Formula; Space group; System; Functional; Remark; Result; observed
Ta3TiC4; Pm-3m; Mn substituting for Ti, 1 in 4; DFT-PBE; -; substitution energy 3.1 eV; -
In3AlAs4; R3m; neutral As-on-In antisite (site 3 of 3), 32-atom cell, from the pure elements; DFT-PBEsol; -; formation energy 1.5 eV; -
lutetium(III) fluoride; P3̄m1; (112̄0) surface, 5.8 Å slab; DFT-PBEsol; -; ionization potential 7.5 eV; -
iron monosilicide; -; slab cut parallel to the (101̄0) plane, roughly 7 angstroms thick; DFT-PBE; -; "density of states within about 0.2 eV of the Fermi level 0.903 states/eV per atom; spin polarisation near the Fermi level -29.93 %; largest spin moment on one atom 1.090 μB"; -
cubic boron monophosphide; -; (110) surface, 11.3 Å slab; r²SCAN+rVV10; -; electron affinity 5.3 eV; -
ditantalum pentoxide; Pmmn; point defect F(O) (site 2 of 3), 10% F doping; DFT-PBE; doubtful; "net spin moment of the cell 0.096 μB; largest spin moment on one atom 0.025 μB"; -
rock-salt strontium monosulfide; -; -; DFT-PBE; -; volume 28 Å³ per atom; volume = 27.26 Å³/atom (diffraction)
NbAsP; C2/m; point defect P(As)⁰, 36-atom supercell, elemental reference states; PET-OMAD-S (machine-learned potential); -; formation energy -0.3 eV; -
elemental selenium; P3₁21; -; PET-MAD-S 1.6+D3(BJ) (machine-learned potential); doubtful: it relaxed to a cell whose proportions differ from the given one's by over 8%; volume 28 Å³ per atom; volume = 27.10 Å³/atom (diffraction)
Al3N2As; Imm2; (100) surface, 8.2 Å film; DFT-PBE; -; electron affinity 3.7 eV; -
niobium rhenium silicide NbReSi; P31m; point defect As(Si) (6-fold site), 1 out of 9; r²SCAN+SOC; doubtful: it includes the strain energy of another functional's geometry; substitution energy 1.3 eV; -
Sc7InN8; C2/m; neutral Li interstitial, 32-atom cell, from the pure elements; DFT (r2SCAN); doubtful: it includes the strain energy of another functional's geometry; formation energy 2.7 eV; -
tungsten(IV) sulfide; -; point defect V(S)⁰ in a sheet, 36-atom supercell; HSE06@PBE; -; electron affinity 4.0 eV; -
L10 NiCu; -; -; SevenNet-0 (machine-learned potential); -; formation energy 0.0 eV per atom; -
GeSi₅; I4̄m2; -; DFT-PBE; -; volume 21 Å³ per atom; -
rock-salt magnesium monoxide; -; point defect Au(Mg), 12.5% Au doping; hybrid DFT (HSE06); doubtful; computed widest gap near the Fermi level 1.673 eV; undoped MgO (Fm-3m): band gap = 8.0 eV (probably optical gap)